Simulation summary

formula	space group	case	functional	volume [Å³ per atom]	experiment
BeCsTe3Y	No. 63	-	r2SCAN+rVV10	34.6	-
O2Ti	No. 162	-	r2SCAN+U	10.2	O2Ti (P42/mnm): volume 10.41 Å³/atom (diffraction)
Sr2(CN2)F2	P-3m1	-	DFT (r2SCAN)	16.8	-
B2CaRu2	No. 70	no spin	DFT (r2SCAN)	14.5	-
C4IrSc3	No. 12	-	DFT (r2SCAN)	11.6	volume 11.57 Å³/atom (diffraction)
Ca2MoO5	No. 5	-	DFT (r2SCAN)	15.0	-
La2O2Si	No. 139	no spin	DFT (r2SCAN)	22.3	-
CdSSe4Zn4	No. 44	-	DFT (r2SCAN)	23.2	-
KLi2As	Pmmn	-	DFT (r2SCAN)	23.3	-
B2 AlOs	-	-	DFT (r2SCAN)	13.5	-
Ag3Hg2In3Te8	No. 81	-	r2SCAN+rVV10	33.8	-
Cu3Dy2KS5	No. 63	-	r2SCAN+rVV10	19.7	-
corundum-type Ga2O3	-	-	hybrid DFT (HSE06)	9.6	Ga2O3 (C2/m): volume 10.44 Å³/atom (273 K, diffraction)
Ba3Ge4P6	No. 11	-	DFT (r2SCAN)	25.6	-
BaMnS4Sn	No. 43	-	r2SCAN+rVV10	27.0	volume 26.95 Å³/atom (diffraction)
Ca3MoO6	No. 148	-	DFT (r2SCAN)	13.8	-